First-principles data

MgO (P42/mnm)
functional: SevenNet-0 (machine-learned potential)
shear modulus (Hill average): 36.02 GPa
Young's modulus (Hill average): 96.70 GPa
energy relative to the wurtzite structure: 22.29 meV/atom
Poisson's ratio (Hill average): 0.342
lab value: MgO (Fm-3m): Young's modulus = 310 GPa (ceramic, typical value); MgO (cubic, Fm-3m): shear modulus = 130.3 GPa; MgO (rock salt, Fm-3m): Poisson's ratio = 0.18 (293 K)

Sc2TiBiO6 (R3)
functional: PBEsol
formation energy: -2.83 eV/atom

InGa3O6 (R3)
functional: PBEsol
computed smallest direct gap: 2.247 eV
lab value: In0.5Ga1.5O3 (alloy, monoclinic beta-Ga2O3 type (dominant), C2/m): band gap = 4.55 eV (film)

HfNI, nanosheet, +2% in-plane biaxial strain
functional: optB88-vdW
energy relative to the unstrained cell: 10.75 meV/atom
mean in-plane stress, positive in tension: 4.257 N/m

HfZrTi2S8 (#25)
functional: r2SCAN
volume: 23.4 Å³/atom

NiFe (Fmmm), +2% uniaxial strain along [100]
functional: PBEsol
magnetic moment: 1.58 μB/atom
lab value: unstrained NiFe (alloy, Fm-3m): saturation moment per atom = 1.64 μB (magnetic induction)

Hg3Zn2Se2Te3 (#160), uniaxially strained by +2.4% along [11-20], zero transverse strain
functional: PET-OMAD-S (machine-learned potential)
energy relative to the unstrained cell: 3.310 meV/atom
uniaxial stress, positive in tension: 1.502 GPa

Ge5S4Se6 (#164), (0001) biaxial strain, ε = +2.4%
functional: LDA
volume: 20.3 Å³/atom

CaBe3O8 (R-3)
functional: LDA
density: 3.617 g/cm³
mean distance to the nearest neighbour: 1.616 Å
lattice constant a: 6.367 Å
lattice constant c: 7.654 Å
mean distance from the Be site to its 6 nearest neighbours: 1.835 Å

AlB2N3 (#8), (001) biaxial strain, ε = +1.2%
functional: LDA
electron effective mass: 2.18 m_e

Hf6S10TeSe, nanosheet, +2% in-plane biaxial strain
functional: PET-OMat-S (machine-learned potential)
energy relative to the unstrained cell: 8.475 meV/atom
mean in-plane stress, positive in tension: 1.666 N/m

B6P (#166), (10-10) biaxial strain, ε = +1%
functional: HSE06@PBE
remark: doubtful: the step to a band edge, which was taken from another method's bands, may not hold here
computed band gap: 3.47 eV
lab value: unstrained B6P (rhombohedral, R-3m): band gap = 3.4 eV (298 K, indirect)